- Sr<sub>2</sub>YInTe<sub>5</sub> (space group Cmc2<sub>1</sub>): DFT-PBE (remark: without LO-TO splitting) highest Γ-point phonon frequency 196 cm⁻¹
- InGaPSb (space group Pmm2): MACE-MPA-0 (machine-learned potential) V/N 28 Å^3/atom
- Ga3Al2As2Sb3 (space group Imm2), +3.6% shear strain between [001] and [010]: DFT-PBEsol ⟨d<sub>NN</sub>⟩ 2.521 Å, distance from arsenic to the closest atom in its first coordination shell 2.448 Å, maximum distance from As to its first-shell neighbors 2.516 Å
- CoCu<sub>3</sub> (space group Pmm2): WC N(E) within ~0.2 eV of E<sub>F</sub> 0.837 states/eV per atom, spin polarization near E<sub>F</sub> -54.45 %, max. atomic spin moment m<sub>s</sub> 1.440 μ_B
- Pb<sub>2</sub>TiSnO<sub>6</sub> (space group P4/mmm): DFT-PBEsol lowest optical phonon frequency at Γ (imaginary shown as negative) -205.6 cm⁻¹
- InGaO3 (space group R-3), at 16 GPa: PET-OMAD-S (machine-learned potential) V/N 10 Å^3/atom [measured: InGaO3 (P63/mmc) at ambient pressure: volume = 11.42 Å³/atom (diffraction)]
- Cr2SbTe (space group P-6m2): AM05 N(E) within ~0.2 eV of E<sub>F</sub> 0.614 states/eV per atom, average v<sub>F</sub> 4.056 10⁵ m/s, spin polarization near E<sub>F</sub> 28.45 %, max. atomic spin moment m<sub>s</sub> 2.839 μ_B
- Mn<sub>2</sub>SbPb (space group P-6m2), +2% biaxial strain in the (0001) plane, other dimensions held: PET-OMat-S (machine-learned potential) E<sub>strained</sub> − E<sub>unstrained</sub> 8.104 meV per atom, mean in-plane stress σ<sub>∥</sub> (positive = tensile) 2.916 GPa
- CdHgI4 (space group P-4m2): PET-OMat-S+D3(BJ) (machine-learned potential) (remark: without LO-TO splitting) highest Γ-point phonon frequency 160 cm⁻¹
- TiCoSi (space group P-62m): DFT-PBEsol N(E) within ~0.2 eV of E<sub>F</sub> 0.717 states/eV per atom
- Ge<sub>5</sub>Si (space group P-3m1), -3% biaxial strain in the (0001) plane, other dimensions held: DFT-r2SCAN lowest optical phonon frequency at Γ (imaginary shown as negative) 47.81 cm⁻¹
- InVP2Cl2 (space group Pm), +1% (100) biaxial strain: rev-vdW-DF2 V/N 21 Å^3/atom